formula; space group; system; theory; remark; result; lab value
In4NP2As; Amm2; neutral P-on-N antisite, 32-atom cell, from the pure elements; HSE06 hybrid DFT; doubtful: it includes the strain energy of another functional's geometry; defect formation energy -1.99 eV; -
YMoN3; #26; (110) facet, 12.1-Å-thick slab; DFT (PBEsol); -; surface energy 1.37 J/m²; -
LaPd4Al; Cmmm; Hf substituting for La, 1 in 6; r2SCAN+SOC; doubtful: it includes the strain energy of another functional's geometry; substitution energy 2.03 eV; -
CoTi2Se4; -; (110) film, about 10 Å thick, with S for the outermost Se; DFT (PBEsol); -; "density of states within about 0.2 eV of the Fermi level 0.581 states/eV per atom; spin polarisation near the Fermi level -24.25 %; largest spin moment on one atom 0.898 μB"; -
Ga2TeSe; #2; neutral Se antisite on the Ga site (site 4 of 4), 32 atoms per supercell; DFT-LDA; -; computed gap between filled and empty levels 0.086 eV; -
Cu2Al; #164; (10-10) facet, 3.6-Å-thick slab; PET-MAD-S 1.6 (machine-learned potential); -; surface energy 1.75 J/m²; -
Zr2PtGe; -; (010) film, about 8 Å thick (on the ordered crystal's own axes); HISS; -; work function 3.86 eV; -
ScZr5Zn4; #123; -; PET-MAD-S 1.6 (machine-learned potential); doubtful: it relaxed to a cell whose proportions differ from the given one's by over 8%; "shear modulus (Hill average) 26.60 GPa; Young's modulus (Hill average) 72.85 GPa; elastic constant C11 117.6 GPa; elastic constant C12 73.76 GPa; elastic constant C13 86.84 GPa; elastic constant C33 105.6 GPa"; -
Sc3RhGa2; #123; (110) facet, 7.0-Å-thick slab; optB88-vdW; doubtful: it includes the strain energy of another functional's geometry; surface energy 1.48 J/m²; -
HfSn4S2Se8; #156; Ti-for-Sn substitution (site 2 of 4), substituted fraction x = 1/12; HSE06 hybrid DFT; -; "computed widest gap near the Fermi level 0.498 eV; computed gap between filled and empty levels 0.498 eV"; -
Sc2AgAuSn2S8; #44; -; HSE06 hybrid DFT; -; mean electron mass 0.22 electron masses; -
Mo4AlGeC2; #187; neutral Mo vacancy (site 1 of 2), 32-atom simulation cell, with respect to the elemental phases; LAK; doubtful: it includes the strain energy of another functional's geometry; defect formation energy 0.54 eV; -
LaYO2Te; #107; Sb-for-Te substitution, substituted fraction x = 1/5; DFT (PBEsol); doubtful; "net spin moment of the cell 0.284 μB; largest spin moment on one atom 0.097 μB"; -
SrMg2CrN4; #31; (110) facet, 8.8-Å-thick slab; r2SCAN+rVV10; -; surface energy 1.25 J/m²; -
IrSn; #164; Fe-for-Sn substitution, substituted fraction x = 1/18; HSE06 hybrid DFT; -; "density of states within about 0.4 eV of the Fermi level 0.330 states/eV per atom; spin polarisation near the Fermi level -3.31 %; largest spin moment on one atom 3.808 μB"; -
tetragonal stannous oxide; -; isolated sheet, 1L; r2SCAN meta-GGA; -; computed band gap 3.42 eV; SnO (P4/nmm): optical gap = 4.2 eV (nanostructure, 1 layer, electron energy-loss onset)
Nb4GaSb2; #140; (101) facet, 11.2-Å-thick slab; HISS; -; work function 4.00 eV; -
ZrPd7As2; #139; (100) facet, 6.1-Å-thick slab; HSE06 hybrid DFT; -; density of states within about 0.2 eV of the Fermi level 0.468 states/eV per atom; -
LaPdTl; #157; Pb-for-Tl substitution, substituted fraction x = 1/9; optPBE-vdW; -; density of states within about 0.4 eV of the Fermi level 0.639 states/eV per atom; -
TiMnRuSn; #216; (110) facet, 4.3-Å-thick slab; r2SCAN meta-GGA; doubtful; "density of states within about 0.2 eV of the Fermi level 0.566 states/eV per atom; spin polarisation near the Fermi level -6.64 %; largest spin moment on one atom 3.502 μB"; -
MoFe4; #87; -; EAM (force field); -; volume 12.4 Å³ per atom; -
Y4CS3; #139; (100) facet, 13.4-Å-thick slab; DFT (PBEsol); -; density of states within about 0.2 eV of the Fermi level 0.350 states/eV per atom; -
ZrTi5NbBi; Amm2; -; r2SCAN meta-GGA; -; "density of states within about 0.4 eV of the Fermi level 1.121 states/eV per atom; shear modulus (Hill average) 40.36 GPa; Young's modulus (Hill average) 107.9 GPa; Poisson's ratio (Hill average) 0.336; longitudinal speed of sound in a polycrystal 4.838 km/s; transverse speed of sound in a polycrystal 2.402 km/s"; -
Pt4Au5; #139; (110) facet, 12.1-Å-thick slab; r2SCAN meta-GGA; doubtful; density of states within about 0.2 eV of the Fermi level 0.699 states/eV per atom; -
CaYAgS3; C2/m; P substituting for S (next to 4 Ag and 2 Y), 1 in 18; HSE06 hybrid DFT; -; "computed widest gap near the Fermi level 1.001 eV; computed gap between filled and empty levels 0.000 eV"; -
TiV2Se6; -; Bi-for-vanadium substitution in a sheet, substituted fraction x = 1/6; DFT-LDA; -; work function 5.37 eV; -
CoAl12; #204; (001) facet, 11.1-Å-thick slab; optPBE-vdW; -; work function 4.17 eV; -
Y2ZnIn; #123; (110) facet, 10.1-Å-thick slab; EV93; -; work function 3.25 eV; -
C15 TaV2; Fd-3m; Sc substituting for Ta, 25% Sc; DFT (PBEsol); -; density of states within about 0.4 eV of the Fermi level 1.543 states/eV per atom; -
W4Ni9; #166; (10-11) facet, 11.8-Å-thick slab; r2SCAN+rVV10; -; density of states within about 0.2 eV of the Fermi level 1.063 states/eV per atom; -
La2AsSe; #141; (001) facet, 6.1-Å-thick slab; DFT (PBEsol); doubtful; work function 2.88 eV; -
CaPd2Ga3; #191; neutral Pd vacancy, 36-atom simulation cell, with respect to the elemental phases; HSE06 hybrid DFT; doubtful: it includes the strain energy of another functional's geometry; defect formation energy 1.93 eV; -